Nb4NiSi (P4/mcc): theory against experiment

Superconducting temperature
- calculated, r2SCAN, by Allen and Dynes formula: 4.3 K
- calculated, DFT (r2SCAN): 3.9 K
- calculated, r2SCAN, by McMillan's formula: 4.2 K
- measured: 7.7 K

Band gap
- calculated, BLYP: 0.00 eV
- calculated, DFT-PBEsol: 0.00 eV
- calculated, PW91: 0.00 eV
- calculated, DFT (LDA): 0.00 eV
- calculated, r2SCAN+rVV10: 0.00 eV
- calculated, DFT (r2SCAN): 0.00 eV
- calculated, DFT-PBE: 0.00 eV
- calculated, LAK: 0.00 eV
- measured: 0 eV (a metal, no gap)

Electron-phonon coupling
- calculated, DFT (r2SCAN): 0.63
- measured: 0.6 (by McMillan's formula, from heat capacity)